1. Os (P63/mmc), +2% uniaxial strain along [11-20]: r2SCAN meta-GGA volume 14.2 Å³/atom; vs observed: unstrained Os (P63/mmc): volume = 13.99 Å³/atom (diffraction)
2. monoclinic SbNb2AsO10 (Pm): PET-OMAD-S (machine-learned potential) lowest optical phonon at the zone centre (negative if imaginary) 24.47 cm⁻¹
3. cubic Rb2CuSbCl6 (Fm-3m): optB88-vdW hole mass (harmonic mean over directions) 0.397 m_e
4. orthorhombic Li2CoSnS4 (Fmm2): MACE-MPA-0 (machine-learned potential) shear modulus (Hill average) 16.49 GPa, Young's modulus (Hill average) 43.20 GPa, highest zone-centre vibration of the computed cell 382.5 cm⁻¹, Poisson's ratio (Hill average) 0.310, longitudinal speed of sound in a polycrystal 4.358 km/s, transverse speed of sound in a polycrystal 2.288 km/s